When CaS (Fm-3m) at ambient pressure is measured, the volume is 23.03 Å³/atom (diffraction). When oldhamite (CaS) (at 1.5 GPa) is calculated with DFT (PBEsol), the average volume per atom is 21.8 Å^3/atom.
We ran r2SCAN meta-GGA on SrZrSe3 (space group P63/mmc) and found that its average volume per atom is 27.9 Å^3/atom.
Measurements on AgCrSe2 (R3m) find a volume of 20.66 Å³/atom (4 K, diffraction). When AgCrSe<sub>2</sub> (space group R-3m) is calculated with DFT (PBE), the average volume per atom is 20.1 Å^3/atom.
When Ge<sub>3</sub>SiO<sub>8</sub> (space group C2/m) (+1.5% axial strain in the [100] direction) is calculated with DFT (PBEsol), the average volume per atom is 9.1 Å^3/atom.
When SnSiO<sub>4</sub> (space group Cmmm) is calculated with revTPSS, the average volume per atom is 10.1 Å^3/atom.
When B<sub>2</sub>NP (space group R3m) is calculated with MACE-MPA-0 (machine-learned potential), the average volume per atom is 9.0 Å^3/atom.
We ran GFN1-xTB (tight binding) on CoNi<sub>4</sub>Si<sub>10</sub> (space group I4/m) (at 10 GPa) and found that its average volume per atom is 13.5 Å^3/atom.
We ran PBE+D3(BJ) on hexagonal Sb<sub>2</sub>Te (space group P-3m1) ((0001)-plane biaxial strain: +1%) and found that its average volume per atom is 31.0 Å^3/atom.